{"formula": "BiCeCu2O2Se2", "sg": "P4mm, no. 99", "xc": "HSE06", "maximum site-projected spin moment [μB]": 0.916}
{"formula": "CrGa", "sg": "Fd-3m, no. 227", "case": "on the lattice of CrAl", "xc": "r2SCAN+rVV10", "maximum site-projected spin moment [μB]": 3.072}
{"formula": "Br4MnRb2", "sg": "Fmmm, no. 69", "case": "+2% uniaxial strain along [001]", "xc": "HSE06", "maximum site-projected spin moment [μB]": 4.508}
{"formula": "Cu2MnSiS3Se", "sg": "Cm", "case": "at 5 GPa", "xc": "r2SCAN0", "maximum site-projected spin moment [μB]": 4.491}
{"formula": "ClNdO4Y2", "sg": "P4/mmm, no. 123", "xc": "sX-LDA", "maximum site-projected spin moment [μB]": 2.679}
{"formula": "dimanganese trioxide", "sg": "R-3, no. 148", "case": "-3% biaxial strain in the (0001) plane", "xc": "PBEsol", "maximum site-projected spin moment [μB]": 4.497, "half-trace of the in-plane stress tensor (compression negative) [GPa]": -5.110, "measured": "unstrained Mn2O3 (Pbca): ordered moment 3.5 μB (for Mn, 2 K, neutron powder diffraction)"}
{"formula": "S2Se2VZr", "sg": "P-6m2, no. 187", "xc": "HSEsol", "maximum site-projected spin moment [μB]": 1.353}
{"formula": "RbKNaCuF6", "sg": "F-43m", "xc": "HSE06", "maximum site-projected spin moment [μB]": 1.216}
{"formula": "CsMnO4Rb2", "sg": "I-4, no. 82", "case": "on the lattice of CsRb2ReO4", "xc": "r2SCAN-L", "maximum site-projected spin moment [μB]": 1.597}
{"formula": "Eu2H3Cl", "sg": "P-3m1", "case": "+2.4% biaxial strain in the (0001) plane, other dimensions held", "xc": "HSE06", "maximum site-projected spin moment [μB]": 6.719, "half-trace of the in-plane stress tensor (compression negative) [GPa]": 2.522}
{"formula": "chromium selenide bromide", "sg": "C2/m, no. 12", "case": "spins parallel", "xc": "HSE12", "maximum site-projected spin moment [μB]": 3.123}
{"formula": "Ba2LaO6Ru", "sg": "R-3, no. 148", "case": "+1.6% uniaxial strain along [1-100]", "xc": "r2SCAN0", "maximum site-projected spin moment [μB]": 2.271, "measured": "unstrained Ba2LaO6Ru (P-1): ordered moment 1.96 μB (powder, for Ru, neutron diffraction)"}
{"formula": "BiCrO3", "sg": "Pm-3m, no. 221", "case": "on the lattice of TiBiO3", "xc": "TASK", "maximum site-projected spin moment [μB]": 2.929, "measured": "unstrained BiCrO3 (monoclinic distorted perovskite, C2/c): ordered moment 2.55 μB (powder, for Cr, neutron diffraction)"}
{"formula": "CdMnSe2", "sg": "Cm, no. 8", "case": "+1.6% biaxial strain in the (001) plane, other dimensions held", "xc": "r2SCAN", "maximum site-projected spin moment [μB]": 4.412, "strain energy [meV/atom]": 4.960, "half-trace of the in-plane stress tensor (compression negative) [GPa]": 1.777}
{"formula": "CdF6Mo", "sg": "R-3, no. 148", "case": "on the lattice of MgMoF6", "xc": "HSE06", "maximum site-projected spin moment [μB]": 1.286}
{"formula": "manganese gallium sulfide", "sg": "P-3m1, no. 164", "xc": "HSE06", "remark": "not the ground state", "maximum site-projected spin moment [μB]": 4.526}
{"formula": "BaIrK2O4", "sg": "I-4m2, no. 119", "case": "+2% biaxial strain in the (001) plane, other dimensions held", "xc": "M06-SX", "maximum site-projected spin moment [μB]": 1.846}
{"formula": "Cr5RbS8", "sg": "C2/m, no. 12", "xc": "PBEsol+U", "maximum site-projected spin moment [μB]": 3.291}
{"formula": "VMoO5", "sg": "P4/n", "xc": "mBEEF", "remark": "doubtful", "maximum site-projected spin moment [μB]": 1.053, "measured": "ordered moment 0.41 μB (for V, 2 K, neutron powder diffraction)"}
{"formula": "Na2IrF6", "sg": "P-31m", "xc": "mBEEF", "maximum site-projected spin moment [μB]": 0.768}
{"formula": "BaNiO2", "sg": "P3121, no. 152", "case": "spins up-up-down", "xc": "PBEsol", "remark": "doubtful", "maximum site-projected spin moment [μB]": 1.057, "relative energy E_rel (ferromagnetic start = 0) [meV per Ni atom]": 24.33}
{"formula": "ordered MgMnS1.5Te0.5", "sg": "R3m, no. 160", "xc": "revM11", "maximum site-projected spin moment [μB]": 4.543}
{"formula": "CuMoP2Se6", "sg": "C2/c, no. 15", "xc": "optPBE-vdW", "maximum site-projected spin moment [μB]": 2.163}
{"formula": "MnS6F2", "sg": "C2/m", "case": "-3.6% biaxial strain in the (010) plane", "xc": "r2SCAN+SOC", "maximum site-projected spin moment [μB]": 4.528, "maximum absolute local orbital moment [μB]": 0.000}
{"formula": "CaCrMoO6", "sg": "Cm, no. 8", "xc": "HSE06", "maximum site-projected spin moment [μB]": 1.831}
{"formula": "BaFe4O7", "sg": "P63/m, no. 176", "case": "+2.25% uniaxial strain along [1-100], other dimensions held", "xc": "r2SCAN", "remark": "not the ground state", "maximum site-projected spin moment [μB]": 4.108, "strain energy [meV/atom]": 4.198, "stress along the uniaxial loading direction (positive for tension) [GPa]": 4.337}
{"formula": "glaserite-type ErK3O8V2", "sg": "P-3m1, no. 164", "xc": "PBEsol0", "maximum site-projected spin moment [μB]": 2.965}
{"formula": "PuBr3", "case": "sheet", "xc": "PBEsol", "maximum site-projected spin moment [μB]": 4.769}
{"formula": "NiGaF5", "sg": "Immm", "xc": "r2SCANh", "maximum site-projected spin moment [μB]": 1.828}
{"formula": "NdSF", "sg": "P4/nmm", "xc": "HSE06+SOC", "maximum site-projected spin moment [μB]": 2.791, "maximum absolute local orbital moment [μB]": 2.385}
{"formula": "O8Ti3V", "sg": "Immm, no. 71", "xc": "MS-PBEl", "maximum site-projected spin moment [μB]": 0.977}
{"formula": "ReTe2Cl12", "sg": "P-1", "case": "+2.4% uniaxial strain along [001], other dimensions held", "xc": "rev-vdW-DF2", "maximum site-projected spin moment [μB]": 2.193, "strain energy [meV/atom]": 0.557, "stress along the uniaxial loading direction (positive for tension) [GPa]": 0.554}